Calculated properties

The Ta interstitial in baddeleyite (zirconia) (atoms exchanged with reservoirs of the pure elements) was studied in hybrid DFT (HSE06) (remark: a lower state may be missing; a hybrid suits this metal reservoir poorly; not checked against measurements), where its defect formation energy E^f for a mid-gap Fermi level equals 1.00 eV, its q minimizing the formation energy E_f(q) at E_F = E_g/2 above the VBM equals 4 e, its formation energy at the VBM for charge state +4 equals -9.54 eV, its formation energy at the VBM for charge state +3 equals -6.30 eV, its formation energy at the VBM for charge state +2 equals -3.02 eV and its formation energy at the VBM for charge state +1 equals 1.06 eV.
Within HSE06 on r2SCAN geometries, an O atom (neighbours Ga at 1.87 Å (which has 3 O), Ga at 1.93 Å (5 O), Zn at 2.10 Å (4 O), Zn at 2.21 Å (5 O); 2.3 Å from the defect) at an O vacancy (charge +1; the missing O was bonded to 1 Ga and 2 Zn; nearest metals Ga at 1.8 Å, Zn at 2.1 Å, Zn at 2.2 Å, Ga at 2.9 Å and Ga at 3.3 Å) in amorphous Ga-Zn-O with Ga:Zn = 1:1 (remark: a learned potential made the glass; this form is never the stable one in HSE06) is found to have a l = 0 component of the spin population in the atom's PAW augmentation sphere of 0.009 electrons and a n_p↑ − n_p↓ within the atomic PAW sphere of 0.088 electrons.
an extra Zn atom in fluorosilicate glass (SiOF) with 7% F (charge 0, mean over cells' lowest sites) was studied in HSE06 on r2SCAN geometries (remark: not checked against measurements; the glass is a bond-switching model), where its E_sol (ref. free Zn atom) equals 0.15 eV.
N on O's site next to a vacancy of O in cubic Y2O3 (space group Ia-3) (in its lowest form at each charge) was studied in DFT (r2SCAN) (remark: the supercell may bias an open shell's anisotropy; not checked against measurements), where its (dE_f/dε_∥)_min over orientations, (001) biaxial strain, tension positive, q = 0 equals -42 meV/%, its (dE_f/dε_∥)_max over orientations, (001) biaxial strain, tension positive, q = 0 equals -24 meV/%, its rate of change of the formation energy with uniaxial-stress tensile strain along [110], q = 0, lowest value over orientations equals -35 meV/% and its highest slope of formation energy vs. tensile strain among defect orientations, uniaxial stress along [110], charge 0 equals 6 meV/%.
the dissociation of BH₂Br⁻ into BHBr⁻ and H in the gas phase was studied in ωB97M-V//ωB97X-D3(BJ) (remark: not checked against measurements), where its D(0 K) equals 3.75 eV.
An O atom (neighbours In at 2.07 Å (which has 5 O), In at 2.09 Å (6 O), In at 2.14 Å (5 O); 3.36 Å from the defect) at an O vacancy (charge +1; the missing O was bonded to 1 In and 2 Ga; nearest metals Ga at 1.7 Å, In at 2.1 Å, Ga at 2.1 Å, Ga at 3.2 Å and In at 3.2 Å) in amorphous In-Ga oxide (In:Ga = 3:1) was studied in HSE06 on r2SCAN geometries (remark: a learned potential made the glass; this form is never the stable one in HSE06), where its l = 0 component of the spin population in the atom's PAW augmentation sphere equals 0.006 electrons and its n_p↑ − n_p↓ within the atomic PAW sphere equals 0.055 electrons.
(CH₃)₃CN adlayer on Si-terminated Mo₃Si(110) (simulation cell of 2.03 nm² in the surface plane) was studied in RPBE//rev-vdW-DF2 (remark: not checked against measurements; a forced packing, past saturation; lies above a mixture of thinner and denser layers in rev-vdW-DF2), where its mean formation energy per adsorbate at 4.4 per nm², referenced to CH₄(g), NH₃(g) and H₂(g) equals 5.37 eV.
gaseous C6H5Br (name: bromobenzene) was studied in binary-encounter-Bethe (BEB) theory on Hartree-Fock orbitals with an ωB97M-V threshold (remark: not checked against measurements), where its total electron ionization cross section at 10 eV equals 0.238 Å², its total electron ionization cross section at 12 eV equals 1.04 Å², its total electron ionization cross section at 15 eV equals 2.83 Å², its total electron ionization cross section at 20 eV equals 6.20 Å², its total electron ionization cross section at 30 eV equals 11.1 Å² and its total electron ionization cross section at 50 eV equals 15.2 Å².
the gas-phase dissociative electron attachment e⁻ + HfCl3(Me-amd) → HfCl2(Me-amd)⁻ + Cl (Me-amd: N,N'-dimethylacetamidinato) was studied in PBE0-D3(BJ)//ωB97X-D3(BJ) (remark: not checked against measurements), where its thermochemical threshold E_th(0 K) equals 4.73 eV.
A Ti dopant on a Ga site in ZnInGaO₄ (indium gallium zinc oxide) (space group R3m, no. 160) (orientationally averaged, ordered configuration, 1×10²⁰ cm⁻³ defects in the +1 charge state, without scattering by free carriers) was studied in PBEsol (partly with r2SCAN force constants) + T-matrix and Boltzmann transport (remark: the same calculation in r2SCAN missed its lab check on dopants that give free carriers; the defect's scattering is probably a little low; the real, disordered material conducts heat much less well), where its lattice thermal conductivity at 300 K with a boundary scattering length of 20 nm equals 5.28 W/mK, its lattice thermal conductivity at 300 K with a boundary scattering length of 100 nm equals 9.45 W/mK and its lattice thermal conductivity at 300 K with a boundary scattering length of 1000 nm equals 16.1 W/mK.
the aqueous-phase reaction GeH(SiH₃)₂-GeH₃ + HF₂⁻ (Ge–Ge cleavage, SiGe cluster model) (with 3 extra water molecules treated explicitly, 1 mol L⁻¹ etchant, direct pathway involving no adduct) was studied in ωB97M-V/SMD//B3LYP-D4 (remark: this method missed its lab check; ωB97M-V's barriers for Ge and SiGe are far above those from measured etch rates), where its ΔG‡ at 25 °C (maximum rise in G from the reactants or any prior minimum) equals 161.5 kJ mol⁻¹, its log10 of the reaction rate per bond in 1/s from the Eyring equation at 25 °C with 1 M etchant equals -15.5 and its log_10 of the per-bond second-order Eyring rate constant (M⁻¹ s⁻¹) at 25 °C in the dilute limit equals -15.5.
When InAu5K3 (Imma) is measured, a = 5.561, b = 19.645, c = 8.502 Å (293 K, diffraction, on the paper's own axes). InAu₅K₃ (space group Imma, no. 74) (axes a < c < b) was studied in DFT (r2SCAN), where its cell length a equals 5.580 angstrom, its b-axis length equals 19.760 angstrom and its c equals 8.477 angstrom.
A C atom (bonded to 2 H, N and C; one of 4 alike) of gaseous tetrakis(ethylmethylamido)zirconium (Zr(NEtMe)4) (gas phase, single molecule) was studied in PBEsol ΔSCF on r2SCAN+rVV10 geometries (remark: its lab check passed, but lacked some of these elements), where its C 1s core-electron binding energy (CEBE) relative to vacuum after calibration to a single measured line equals 290.80 eV and its shift in C 1s core ionisation energy relative to carbon attached to 4 H in CH₄ gas equals -0.04 eV.
Within r2SCAN+rVV10, the reaction H(g) → H(surface) on initially clean Ir(100) after adsorption of 27.2 H atoms per nm² (lateral cell area of 1.18 nm²) (remark: this method missed its lab check) is found to have a mean energy of reaction for building up this coverage from zero of -2.92 eV.
Within LC-ωPBE-D3(BJ)/SMD//B3LYP-D4 with no outer waters, the aqueous conversion of [Cu(C6H5N3)(H2O)2]⁺ (distorted T-shaped, singlet, ligand bound by 1 ring N, protonated at ring N) to [Cu(C6H5N3)(H2O)]⁺ (linear, singlet, ligand bound by 1 ring N, protonated at ring N) (balanced by liquid water; ligand, in any protonation state: benzotriazole) (remark: not checked against measurements) is found to have a standard Gibbs free energy change at 25 °C of 0.0 kJ mol⁻¹.
anatase TiO2 with 2 Zn for Ti and 4 Ta for Ti in 12 formula units (lowest arrangement found, stress-free, space group P-1) was studied in r2SCAN+rVV10 (remark: not checked against measurements), where its normalised weight w_O at the valence band edge equals 0.75, its normalised weight w_Zn at the valence band edge equals 0.19, its Ti contribution to the conduction band minimum equals 0.80, its Ta contribution to the conduction band minimum equals 0.11 and its O contribution to the conduction band minimum equals 0.08.
Within CCSD(T)//ωB97X-D3(BJ), the dissociative (e,2e) reaction of gas-phase SiClI₃ leading to neutral SiClI₂ and the I⁺ ion (remark: not checked against measurements) is found to have a thermochemical threshold E_th(0 K) of 13.09 eV.
Within B2GP-PLYP-D3(BJ)//ωB97X-D3(BJ), the gas-phase dissociative electron attachment e⁻ + SnMeI2 → SnMeI⁻ + I (remark: not checked against measurements) is found to have a thermochemical threshold E_th(0 K) of 0.11 eV.
Within ωB97M-V/SMD//B3LYP-D4 with 12 explicit outer waters, [LaF₅(OH)]3- in aqueous media (six-coordinate octahedral, total spin 0) is found to have a Σq_IAO(outer H2O) of -0.89 e.
Within r2SCAN+rVV10//rev-vdW-DF2, the reaction Mo((CH3)3CN)2(N(CH3)2)2* → Mo((CH3)3CN)(N(CH3)2)2* + (CH3)3CN* on Mo/N-terminated β-Mo2N(001) (remark: the same calculation in rev-vdW-DF2 missed its lab check; the program warned about an electronic state) is found to have an activation energy (E_a) relative to the adsorbed reactant state of 1.36 eV and a transition-state energy relative to the gas-phase reactant of -4.88 eV.
Within r2SCAN + T-matrix and Boltzmann transport, Ga on C's site in 3C-SiC (space group F-43m) (charge +2, 3 unpaired electrons, no free-carrier scattering, 1e20 defects/cm³) (remark: this method missed its lab check on dopants that give free carriers; leaves out scattering by the defect's spin or reorientation; may not be converged in the phonon mesh) is found to have a κ_lat at 300 K with the defects modeled as pure mass disorder of 244 W/mK.
the gas-phase oxidative addition Rh(CH2CHCH2)(CO)2 + SiH2Cl2 → Rh(CH2CHCH2)(SiH2Cl)Cl(CO)2 was studied in PBE0-D3(BJ)//ωB97X-D3(BJ) (remark: the same calculation in ωB97M-V missed its lab check on activation energies), where its Δ‡H at 298 K (singlet PES, referenced to separated reactants) equals 63.5 kJ mol⁻¹.
Within r2SCAN on HSE06 geometries, a C dopant on an O site in HfZrO₄ (HZO) (space group Pc, no. 7) (polar orthorhombic phase, Hf and Zr in alternate (001) planes, charge -1, spin 1/2, on the O site with 2 Hf and 2 Zr at a mean 2.19 Å, about C1 symmetry, nucleus: Zr with 6 O at 2.04 to 2.32 Å and 1 C at 2.19 Å, 2.19 Å from the atom with the most spin) (remark: this charge is never the stable one; the isotropic part lacks core polarization; in a test radical the isotropic part was over 25% off the all-electron value) is found to have an axial hyperfine parameter b of ⁹¹Zr (defined by A∥ = a + 2b) of -8.69 MHz.
O on N's site in wurtzite AlN (space group P63mc) (charge +1, atom: Al with 3 N at 1.86 to 1.87 Å and 1 O at 1.95 Å, 2.0 Å from the defect) was studied in r2SCAN ΔSCF (remark: such values missed their lab check, which had only other elements), where its binding-energy shift of the Al 2p photoemission peak from its position in the defect-free material equals 1.20 eV, its initial-state component of the aluminum 2p XPS chemical shift, referenced to the defect-free host equals 1.12 eV and its ΔE_B(Al 2p) due to final-state effects (vs. the pristine host) equals 0.08 eV.